Calculated properties

1. CrTlO2Cl2 (Pmm2): LDA energy of formation -1.28 eV per atom
2. Rh2LaB2N (I4/mmm): PET-OMat-S (machine-learned potential) (remark: without LO-TO splitting) top optical phonon 1110 cm⁻¹
3. SnVHfS6 (Cm): N12 (remark: doubtful: it includes the strain energy of another functional's geometry) energy of formation -0.77 eV per atom
4. AuLiP2 (Cc): M06-2X (remark: doubtful) calculated widest gap near the Fermi level 2.849 eV, calculated gap between filled and empty levels 2.849 eV
5. CdSiP2 (I-42d), Sb substituting for Cd, 1 in 8: AK13 calculated gap between filled and empty levels 0.000 eV
6. BaAuIn2Si (I4mm): PET-MAD-S 1.6 (machine-learned potential) volume 25.2 Å³ per atom
7. Cd5Zn3Se2Te6 (R3m), neutral Se interstitial, 48-atom cell: r²SCAN largest shift of a host atom 1.550 Å
8. GaIrZr4 (100) surface (I422), slab thickness = 16.5 Å: r²SCAN density of states within about 0.2 eV of the Fermi level 0.940 states/eV per atom
9. Pd2Pt3 (110) surface (I4/mmm), slab thickness = 5.8 Å: r²SCAN surface energy 1.95 J/m²
10. AgCNS (Pnnm): PBEsol calculated widest gap near the Fermi level 2.136 eV, calculated gap between filled and empty levels 2.136 eV [experiment: AgCNS (C2/c): band gap 3.4 eV (powder, nanostructure, diffuse reflectance)]
11. Mn2ZnC (P63/mmc): PBEsol net moment 0.93 μB per atom
12. ordered Ta0.6Nb0.4W (P2/m), neutral Nb_{W} (next to 2 Nb, 2 Ta and 4 W), 40 atoms per supercell, pure elements as reference: PBEsol defect formation energy 0.13 eV
13. BiInTe2 (R3m), Hg_{In}, 1/7 substitution: LDA substitution energy 0.37 eV
14. MnOF2 (P21/c): PBEsol volume 12.3 Å³ per atom
15. Ag4CuAl3 (P2/m): EAM (force field) lowest optical phonon at the zone centre (negative if imaginary) 50.19 cm⁻¹
16. Ti4GaC2As (P-6m2): r²SCAN lattice constant a 3.131 Å, lattice constant c 12.69 Å
17. Zn2Ti3O (001) surface (P4132), slab thickness = 10.1 Å: HSE06 density of states within about 0.2 eV of the Fermi level 0.466 states/eV per atom
18. WTi (R3): r²SCAN lattice constant a 7.166 Å, lattice constant c 8.777 Å
19. IrNb (001) surface (Pmma), slab thickness = 4.8 Å: PET-OMAD-S (machine-learned potential) surface energy 2.21 J/m²
20. In2Ag3Au4 (C2/m): PBEsol lowest optical phonon at the zone centre (negative if imaginary) 43.39 cm⁻¹
21. Pt6MnMg5 (Immm): HSE06 density of states within about 0.4 eV of the Fermi level 0.189 states/eV per atom, spin polarisation near the Fermi level -4.20 %, largest spin moment on one atom 4.411 μB
22. Ba2MgAsSb (Cmc21), (100) surface, 9.5 Å film: PET-MAD-S 1.6 (machine-learned potential) surface energy 0.74 J/m²
23. V6IrAu (Pm-3): optB88-vdW density of states within about 0.4 eV of the Fermi level 1.116 states/eV per atom
24. FeMn2Sr3O9 (P3m1), Na_{Sr} (site 2 of 3), 1/9 substitution: PBEsol+DMFT largest lasting moment of a d shell in the paramagnet 3.307 μB, largest instantaneous moment of a d shell 3.513 μB